1. tausonite (strontium titanium oxide), +2% biaxial strain in the (111) plane: rigid-ion Morse (force field) V/N 12.4 Å³ per atom; vs experiment: unstrained SrTiO3 (Pm-3m): volume = 11.85 Å³/atom (diffraction)
2. trigonal Ge2In2O5 in P-3m1, No. 164: rVV10 V/N 14.0 Å³ per atom
3. rock-salt yttrium monophosphide in Fm-3m, No. 225: MACE-MPA-0 (machine-learned potential) (remark: without LO-TO splitting) highest phonon wavenumber at q = 0 (without LO–TO splitting) 240 1/cm
4. orthorhombic ZnMgTe2 in Pmn21, No. 31: vdW-DF (remark: doubtful: it includes the strain energy of another functional's geometry) ΔEf -0.71 eV atom⁻¹
5. SrTiPt2Ga2 in Imm2, at 1 GPa: GGA-PBEsol DOS near EF (about ±0.2 eV) 0.668 states/eV per atom
6. Lu3MnFe2Sn6 in Cmmm: GGA-PBE V/N 21.1 Å³ per atom
7. SrRu2GeO6 in P4/mmm, at 2 GPa: GGA-PBEsol (remark: doubtful) DOS near EF (about ±0.2 eV) 0.530 states/eV per atom, maximum local spin moment 0.812 μ_B
8. trigonal MoHfC in P3m1, No. 156: GGA-PBEsol computed Eg 0.00 eV
9. α-trisilicon tetranitride in P31c, No. 159, -2.25% biaxial strain in the (0001) plane: GGA-PBEsol V/N 10.2 Å³ per atom; vs experiment: unstrained Si3N4 (P31c): volume = 10.49 Å³/atom (diffraction)
10. Cr2Te3 in R-3, -0.5% biaxial strain in the (11-20) plane: MACE-MPA-0 (machine-learned potential) V/N 25.6 Å³ per atom; vs experiment: unstrained Cr2Te3 (P-31c): volume = 24.27 Å³/atom (diffraction)
11. orthorhombic VGeSi in F222, No. 22: PET-OMat-S (machine-learned potential) frequency of the lowest Γ-point optical mode (negative values denote imaginary frequencies) 129.2 1/cm
12. ZrSiO4 in P21/c: GGA-PBEsol frequency of the lowest Γ-point optical mode (negative values denote imaginary frequencies) -100.3 1/cm, average electronic part of the relative permittivity 4.757, isotropically averaged refractive index n(λ → ∞) 2.181; vs experiment: ZrSiO4 (phase not stated): electronic permittivity = 3.8 (from refractive index squared); ZrSiO4 (zircon, I41/amd): refractive index = 1.925 (at 589 nm)
13. 2H-carborundum, -0.5% uniaxial strain along [11-20]: GGA-PBEsol frequency of the lowest Γ-point optical mode (negative values denote imaginary frequencies) 252.8 1/cm
14. CrVBr6, 2D slab: HSE (remark: doubtful: the run may have ended in a false, metastable or unconverged electronic or spin state) computed Eg 0.00 eV
15. TaNb5N6 in P3m1: SCAN computed Eg 0.00 eV
16. K4PBr in R-3m: GGA-PBEsol frequency of the lowest Γ-point optical mode (negative values denote imaginary frequencies) 47.82 1/cm
17. ScAlAs2 in P4/mmm: GGA-PBEsol c33 168.1 GPa, c44 26.10 GPa, Voigt-Reuss-Hill Poisson ratio ν_VRH 0.283, longitudinal sound velocity vl (polycrystalline) 5.538 km/s, polycrystalline shear wave velocity 3.045 km/s, ΘD (elastic) 376.7 K
18. rhombohedral LaRbF4 in R-3m, No. 166, +1.6% biaxial strain in the (0001) plane, other dimensions held: DFT-LDA mean nearest-neighbour distance 2.414 angstrom, shortest bond length from Rb to its first coordination sphere 2.760 angstrom, maximum distance from Rb to its first-shell neighbors 3.072 angstrom
19. orthorhombic HgSrPCl in Pmm2, No. 25: MACE-MPA-0 (machine-learned potential) ΔEf -1.02 eV atom⁻¹
20. CsNa3Mn2F12 in P-4m2: PBE+U V/N 15.6 Å³ per atom
21. cubic BaSrTi2O6 (BST 50/50) in Fm-3m, No. 225, at 20 GPa: GGA-PBEsol V/N 11.1 Å³ per atom
22. orthorhombic Ti3HfO8 in C222, No. 21, +1.5% biaxial strain in the (010) plane: GFN1-xTB (tight binding) V/N 10.8 Å³ per atom
23. tetragonal Zn2GeO4 (zinc orthogermanate) in I-42d, No. 122, on the lattice of Zn2SiO4: GGA-PBEsol computed Eg 2.07 eV; vs experiment: unstrained Zn2GeO4 (willemite, R-3): band gap = 4.6 eV
24. trigonal GeZrCSn in P3m1, No. 156: WC computed Eg 0.00 eV